At the r2SCAN+U level, LaMoO3 (Pnma) shows a shear modulus of 69 GPa and an E of 183 GPa.
At the DFT-r2SCAN level, Th$_2$Ta (I4/mcm, No. 140) shows a mean atomic volume of 28.2 Å^3/atom.
According to DFT-HSE06, Cu$_2$GaAlO$_4$ (C2/c, No. 15) has a theoretical smallest direct gap of 3.02 eV, a mass density of 5.71 g/cm^3 and an energy above the convex hull of competing phases of 6 meV atom⁻¹.
According to r2SCAN+rVV10, Cs$_2$Mg$_{19}$Te$_{20}$ (P$\bar{4}$m2, No. 115) has a net spin moment of 0.00 Bohr magnetons per atom.
According to r2SCAN, against HSE06's band edges, H$_{\mathrm{i}}$ in RbCuTe (P6$_3$/mmc, No. 194) has an acceptor level position above E$_v$ of 0.54 eV and a min(E$_T$ − E$_V$, E$_C$ − E$_T$) for the deepest defect level of 0.54 eV.
According to HSE06+D3, Cs6As2Se7 (P-1) has a theoretical energy gap of 1.77 eV.
According to DFT-r2SCAN, beryllium silicon nitride (P$\bar{4}$m2, No. 115) has a mean atomic volume of 8.3 Å^3/atom. Experimentally, BeSiN2 (Pna21) has a volume of 8.36 Å³/atom (diffraction).
According to DFT-HSE06, LiCuSiS$_3$ (C222$_1$, No. 20) has a theoretical energy gap of 3.07 eV.
According to r2SCAN+rVV10, Be$_4$ON$_2$ (R3m, No. 160) has a net spin moment of 0.00 Bohr magnetons per atom.
At the DFT-r2SCAN level, the (100) face of half-Heusler HfIrBi (F$\bar{4}$3m, No. 216) shows an electron work function of 3.77 eV.
At the HSEsol level, Ag$_2$PbMgSe$_4$ (I$\bar{4}$, No. 82) shows a net spin moment of 0.00 Bohr magnetons per atom.
According to DFT-HSE06, AgSc15O16(SeO3)8 (P1) has a theoretical energy gap of 2.13 eV.
At the DFT-r2SCAN level, Ni$_7$Si$_2$ (P$\bar{3}$1m, No. 162) shows a mass density of 8.27 g/cm^3, an energy above the convex hull of competing phases of 15 meV atom⁻¹, an atomisation energy per atom of 5.03 eV/atom and a DOS at E$_F$ of 0.63 per eV per atom.
According to the study of adsorption in HSE06+D4 (starting from r2SCAN's structures), the (10$\bar{1}$) face of Ba$_2$CrS$_4$ (P2$_1$/m, No. 11) has a HSE06+D4 adsorption energy of hydrogen of 0.10 eV.
According to DFT-HSE06, BaAl$_2$C$_2$ (P2$_1$/m, No. 11) has a theoretical energy gap of 1.18 eV.
At the r2SCAN+rVV10, against HSE06's band edges level, H$_{\mathrm{i}}$ in LiBe$_2$InTe$_4$ (I$\bar{4}$, No. 82) shows an E$_C$ − E$_D$ of 1.02 eV, an acceptor level position above E$_v$ of 1.01 eV, a min(E$_T$ − E$_V$, E$_C$ − E$_T$) for the deepest defect level of 1.01 eV and a H⁺ interstitial formation energy at the valence band edge of 1.03 eV.
At the DFT-r2SCAN level, the (11-1) surface of HfZrPd2Au4 (P2/c) shows a surface energy of 1.48 J/m².
According to the RPA on formation and cohesion (on r2SCAN's orbitals), Pt$_2$In$_3$ (P$\bar{3}$m1, No. 164) has a RPA atomization energy per atom of 4.24 eV/atom.
At the DFT-r2SCAN level, the (010) face of AuTlSb (Pna2$_1$, No. 33) (remark: on (010), nearest to Au and Tl) shows a r²SCAN barrier height ΔE‡ for dissociating adsorbed H$_2$O of 1.33 eV, a r2SCAN E$_{act}$ for surface dissociation of H$_2$O (gas-phase initial state) of 0.92 eV, a r2SCAN dissociative adsorption energy of H$_2$O (adjacent fragments) of 0.57 eV and an E$_{TS}$ for H$_2$O dissociation in r2SCAN of 0.92 eV.
At the DFT-r2SCAN level, B2O3 (Ia-3) shows a mass density of 2.21 g/cm^3, an energy above the convex hull of competing phases of 105 meV atom⁻¹ and an atomisation energy per atom of 6.62 eV/atom. Experiment gives B2O3 (amorphous) a density of 1.85 g/cm³ (annealed glass). Experiment gives B2O3 (phase not stated) a cohesive energy of 6.467 eV per atom (heats of formation).
According to DFT-r2SCAN, magnesium selenate (Cmcm, No. 63) has a net spin moment of 0.00 Bohr magnetons per atom.
According to r2SCAN+rVV10, CsSc$_5$Hf$_2$Te$_{12}$ (P$\bar{3}$, No. 147) has an incompressibility of 25 GPa.
According to DFT-r2SCAN, KCr20S32 (C2/m) (remark: the magnetic order is undecided) has a net spin moment of 0.85 Bohr magnetons per atom.
According to DFT-r2SCAN, Ti$_9$C$_7$Bi$_2$ (P$\bar{3}$m1, No. 164) has a mass density of 6.83 g/cm^3, an atomisation energy per atom of 6.35 eV/atom and a DOS at E$_F$ of 0.43 per eV per atom.